Benchmark for NaSbS2 (C2/c)

Band gap. Calculations give 0.37 eV with WC, 0.00 eV with DFT-LDA, 0.35 eV with DFT (PBEsol), 1.10 eV with HSE06+D3, 1.10 eV with r2SCAN meta-GGA, 0.36 eV with PBEsol+D3 and 1.62 eV with HSE06 hybrid DFT. Experiment gives 1.73 eV (monoclinic, powder, 300 K, UV-Vis diffuse reflectance).